First-principles data

According to hybrid DFT (HSE06), B1 AlN has a volume per atom of 8.2 Å^3/atom. When AlN (P63mc) is measured, the volume is 10.43 Å³/atom (diffraction). According to HISS+SOC, the (10-10) surface plane of Na3Ba3As2Bi (P-62m) (t_film = 14.2 Å) has an ionization energy of 2.15 eV. At the hybrid DFT (HSE06) level, L12 Pd3Fe shows a total magnetic moment per atom of 1.14 μB per atom. Experiment gives Pd3Fe (Pm-3m) a saturation moment per atom of 0.975 μB (Cu3Au type (L1_2)). At the r2SCAN+SOC level, substitutional molybdenum on the hafnium site (13-fold site) in Ga2CoHf6 (P-62m) (5.56% Mo substitution) shows a density of states within about 0.4 eV of the Fermi energy of 0.860 states/eV per atom. At the OFR2 level, a neutral V-on-Ni antisite in VNi2Al (P4/mmm) (32-atom cell, from the pure elements) (remark: doubtful: it includes the strain energy of another functional's geometry) shows a formation energy of 0.85 eV. At the SevenNet-0 (machine-learned potential) level, Si substituting for C in W2C (Pbcn) (1 in 8) shows a substitutional energy of 1.61 eV. At the DFT (r2SCAN) level, a neutral gallium monovacancy (4-fold site) in Ga6Au3Sr2 (P31m) (supercell of 33 atoms) shows an avg. 1NN radial relaxation around the defect (+ outward, − inward) of -0.192 Å and a maximum host-atom displacement of 0.424 Å. According to hybrid DFT (HSE06), the (001) surface plane of Cu4Ni4Pd (I4/mmm) (t_film = 5.3 Å) has a theoretical bandgap energy of 0.00 eV. According to hybrid DFT (HSE06), Ag2Li4NaKI8 (Cm) has an electron band mass of 0.35 m0. At the BEEF-vdW level, substitutional zinc on the platinum site in L10 PtNi (P4/mmm) (1 in every 16 substituted) shows a density of states within about 0.4 eV of the Fermi energy of 1.392 states/eV per atom, an electron spin polarization in an energy window around EF of -37.30 %, a total magnetic moment per cell of 15.22 μB and a largest on-site spin moment of 0.677 μB. At the DFT (PBEsol) level, W substituting for Ta in TaMo3 (P4/nmm) (1 in 8) shows a density of states within about 0.4 eV of the Fermi energy of 0.499 states/eV per atom. According to hybrid DFT (HSE06), a film, in (010) orientation, of Y2GeAs (thickness ≈ 11 Å, indices referred to the ordered cell, Sc substituted for the outermost Y) has a density of states within about 0.2 eV of the Fermi energy of 0.297 states/eV per atom.